DFT results

Zr4Ru5Ga in P4/mmm, neutral zirconium antisite on the ruthenium site (Zr(Ru)) (site 1 of 3), 40-atom cell; r2SCAN+SOC; density of states within about 0.4 eV of the Fermi level 0.445 states/eV per atom
CoGeO3 (cobalt metagermanate) in C2/c, (001) slab, 9.9 Å film; GAM; electron affinity 5.12 eV
La2PdGa10, (101) surface slab, about 13 Å thick (on the ordered crystal's own axes), with Al for the outermost Ga; HSE12s; density of states within about 0.2 eV of the Fermi level 0.258 states/eV per atom
Ti2MoCo in P4/mmm, substitutional nickel impurity at the cobalt site (Ni(Co)), 1 in 8; DFT-PBEsol; substitution energy -0.06 eV
MgV2O4 in I41/amd; PBEsol+U; density of states within about 0.4 eV of the Fermi level 0.408 states/eV per atom; largest spin moment on one atom 1.814 μB; vs experimental value: ordered moment = 0.7 μB (for V, neutron diffraction)
MgCuP in F-43m, (110) surface, 6.1 Å film; N12-SX; theoretical band gap 0.84 eV
NbSn2(100) surface in I4/mmm, 3.6 Å film; AM05; density of states within about 0.2 eV of the Fermi level 1.335 states/eV per atom
gamma-germanium nitride in Fd-3m, substitutional tungsten impurity at the germanium site (W(Ge)) (6-fold site), 1 in 24; DFT-HSE06 (remark: doubtful: it includes the strain energy of another functional's geometry); substitution energy 1.48 eV